Calculated properties

r²SCAN gives rhombohedral LaAlO3 [R-3c] a formation energy from the elements of -3.69 eV per atom. As measured, LaAlO3 (R-3c) has a formation enthalpy of -3588 kJ/mol for La2Al2O6 (298 K).

MACE-MPA-0 (machine-learned potential) predicts that ordered Hf$_{0.5}$Zr$_{0.5}$H$_{2}$ [Imma] (remark: doubtful: it relaxed to a cell whose proportions differ from the given one's by over 8%) has a formation energy from the elements of -0.59 eV per atom.

SCAN predicts that La$_{2}$CoNi$_{7}$Zn$_{2}$ [P-6m2] (remark: doubtful: it includes the strain energy of another functional's geometry) has a formation energy from the elements of -0.25 eV per atom.

LDA predicts that ordered Cd$_{0.6}$Hg$_{0.4}$Se [I-4m2] (remark: doubtful: it includes the strain energy of another functional's geometry) has a formation energy from the elements of -0.40 eV per atom.

PET-OMat-S+D3(BJ) (machine-learned potential) predicts that Bi4AsTe4Br [C2/m] has a formation energy from the elements of -0.23 eV per atom.

r²SCAN predicts that a 2D sheet of 2H-SnS$_{2}$ (1 layer) (remark: doubtful: it includes the strain energy of another functional's geometry) has a formation energy from the elements of -0.49 eV per atom.

AM05 predicts that HfSi2N4 [Cc] (remark: doubtful: it includes the strain energy of another functional's geometry) has a formation energy from the elements of -1.15 eV per atom.

SCAN gives SrCaPbTiO$_{6}$ [I-4] (remark: doubtful: it includes the strain energy of another functional's geometry) a formation energy from the elements of -2.68 eV per atom.

PET-OMat-S (machine-learned potential) predicts that Sn$_{3}$Si$_{4}$Ge$_{7}$ [R3m] has a formation energy from the elements of 0.09 eV per atom.

GGA-PBE predicts that AlGa$_{2}$PAs$_{2}$ [P1] has a formation energy from the elements of -0.41 eV per atom.

PET-MAD-S 1.6 (machine-learned potential) gives ordered Sc$_{0.6}$Al$_{0.4}$N [C2/m] a formation energy from the elements of -1.83 eV per atom.

revTPSS gives TiGe$_{2}$O$_{6}$ [C2/c] a formation energy from the elements of -2.10 eV per atom.

r²SCAN gives Ga4PN3 [Cm] a formation energy from the elements of -0.07 eV per atom.

GGA-PBEsol gives TiNbSi4 [P21/m] a formation energy from the elements of -0.58 eV per atom.

GGA-PBE predicts that TaNb$_{2}$Si$_{9}$C$_{12}$ [P31m] has a formation energy from the elements of -0.04 eV per atom.

GGA-PBE predicts that LiAlO2 [P41212] has a formation energy from the elements of -2.72 eV per atom. Experimentally, it has a formation enthalpy of -1190 kJ/mol (298 K, Kubaschewski's thermochemical tables).